Calculated properties

Task: estimate the r2SCAN result for CrRh (space group Pmma).
Answer: density of states within about 0.2 eV of the Fermi level 1.008 states/eV per atom and mean Fermi velocity 3.566 10⁵ m/s

Q: What does PET-OMat-S (machine-learned potential) give for Y3As2Bi (space group P-3m1) (-0.8% biaxial strain in the (0001) plane) (remark: without LO-TO splitting)?
A: The highest zone-center phonon frequency is 190 cm-1.

Q: What does PBEsol give for AgSbS (space group C2/m) (at a pressure of 1.5 GPa)?
A: The volume is 21.9 Å³/atom.

Task: estimate the HSE06 result for Ba2H3I (space group P-3m1).
Answer: calculated band gap 3.15 eV

Task: estimate the PET-OMAD-S (machine-learned potential) result for intermetallic ScCu4Ga (space group F-43m).
Answer: bulk modulus 116 GPa

Q: What does PET-OMat-S (machine-learned potential) give for Sr2CaAu (space group Amm2)?
A: The lowest optical phonon at the zone centre (negative if imaginary) is 59.47 cm⁻¹.

Task: estimate the PBEsol result for ordered LiI0.5Br0.5 (space group I-42d).
Answer: mean electron effective mass 0.36 m_e

Q: What does HISS give for cubic potassium zinc fluoride (at a pressure of 5 GPa)?
A: The calculated band gap is 7.61 eV.

Task: estimate the r2SCAN result for alpha-quartz germanium dioxide (shear strain of +6.75% between the [1-100] and [11-20] directions).
Answer: mean distance to the nearest neighbour 1.743 Å, shortest distance from Ge to its first shell of neighbours 1.740 Å and longest distance from Ge to its first shell of neighbours 1.751 Å

Task: estimate the PET-MAD-S 1.6 (machine-learned potential) result for Na2In3Cl5 (space group C2/m).
Answer: elastic Debye temperature 181.5 K

Task: estimate the r2SCAN result for ordered ZnS0.5Te0.5 (space group P3m1) (biaxially strained by -1.2% in the (11-20) plane).
Answer: energy relative to the unstrained cell 2.427 meV/atom and mean in-plane stress, positive in tension -1.357 GPa

Q: What does PET-MAD-S 1.6 (machine-learned potential) give for V4Hf2CN5 (space group P3m1) (remark: without LO-TO splitting)?
A: The highest zone-center phonon frequency is 685 cm-1.

Q: What does PBEsol give for SrBi2HfO6 (space group R3) (at 6 GPa) (remark: without LO-TO splitting)?
A: The highest zone-center phonon frequency is 643 cm-1.

Q: What does PET-OMat-S (machine-learned potential) give for the chromium tantalum carbide Cr2Ta2C3 (space group C2/m) (remark: without LO-TO splitting)?
A: The highest zone-center phonon frequency is 732 cm-1.

Task: estimate the r2SCAN result for HgBeSi2P4 (space group I-4).
Answer: lowest optical phonon at the zone centre (negative if imaginary) 88.90 cm⁻¹, mean lattice thermal conductivity at 300 K 14.57 W/(m K), lattice thermal conductivity across the c axis at 300 K 14.66 W/(m K) and mean lattice thermal conductivity at 300 K with a single isotope of each element 14.77 W/(m K)

Q: What does HSE06 give for NiAgCu3Al2 (space group Cm)?
A: The formation energy is -0.21 eV/atom.

Task: estimate the HSE06 result for the potassium sodium gold selenide KNa2AuSe2 (space group Pnnm).
Answer: elastic Debye temperature 163.9 K

Q: What does r2SCAN give for intermetallic Mg3AuAg2 (space group P4/mmm)?
A: The resistivity times mean free path, ρλ (along c) is 10.92 10⁻¹⁶ Ω m².

Q: What does SCAN give for the iridium tantalum oxide IrTaO4 (space group I4_1md)?
A: The calculated band gap is 1.43 eV.

Q: What does r2SCAN give for InSi2 (space group R-3m) (on the lattice of InGa2)?
A: The density of states within about 0.2 eV of the Fermi level is 0.444 states/eV per atom, the mean Fermi velocity is 8.026 10⁵ m/s, the Drude plasma energy (mean over directions) is 6.579 eV, the Drude plasma energy (in the basal plane) is 6.049 eV, the Drude plasma energy (along c) is 7.528 eV and the resistivity times mean free path, ρλ (mean over directions) is 11.80 10⁻¹⁶ Ω m².

Task: estimate the r²SCANh result for the neodymium tungsten oxide Nd2W2O9 (space group P-1).
Answer: calculated band gap 3.68 eV

Task: estimate the HSE06+D3 result for BF2 (space group P21/c) (at 2 GPa) (remark: doubtful: it relaxed to a cell whose proportions differ from the given one's by over 8%).
Answer: volume 11.9 Å³/atom
In the lab, BF2 (P21/c) at ambient pressure shows a volume of 14.07 Å³/atom (diffraction).

Task: estimate the HSE06 result for lanthanum oxybromide (LaOBr) (space group P4/nmm) (remark: doubtful: it includes the strain energy of another functional's geometry).
Answer: formation energy -3.23 eV/atom

Task: estimate the PBEsol result for HgInPTe (space group R3m) (+1.5% biaxial strain in the (10-10) plane) (remark: without LO-TO splitting).
Answer: highest zone-center phonon frequency 285 cm-1

Q: What does r²SCAN+rVV10 give for ordered Ba0.5Ca0.5NiRuGe2 (space group C222)?
A: The formation energy is -0.50 eV/atom.

Q: What does PBEsol give for ordered Cd0.8Hg0.2Se0.4Te0.6 (space group Imm2) (remark: without LO-TO splitting)?
A: The highest zone-center phonon frequency is 174 cm-1.

Q: What does r²SCAN+D3(BJ) give for ZrSHCl (space group R3m) (+1.2% uniaxial strain along [1-100])?
A: The mean transverse strain is -0.239 %.

Task: estimate the WC result for ordered Zn0.8Hg0.2Se0.2Te0.8 (space group I-4).
Answer: mean electron effective mass 0.06 m_e

Task: estimate the LDA result for LuBa2PO6 (space group Fm-3m).
Answer: volume 12.2 Å³/atom

Task: estimate the SevenNet-l3i5 (machine-learned potential) result for Au2Ni2SnSb (space group I4mm).
Answer: elastic constant C44 25.79 GPa, Poisson's ratio (Hill average) 0.385, longitudinal speed of sound in a polycrystal 3.598 km/s, transverse speed of sound in a polycrystal 1.554 km/s and elastic Debye temperature 199.7 K

Q: What does HSE06 give for intermetallic Sr2Cu (space group Pnnm) (in the unit cell of Sr2Au) (remark: without LO-TO splitting)?
A: The highest zone-center phonon frequency is 127 cm-1.

Q: What does r²SCAN+D4 give for CuPN2 (space group I-42d) (-3.6% uniaxial strain along [001], other dimensions held)?
A: The mean electronic relative permittivity is 6.028, the long-wavelength refractive index (mean over directions) is 2.455 and the birefringence (extraordinary less ordinary index) is -0.052.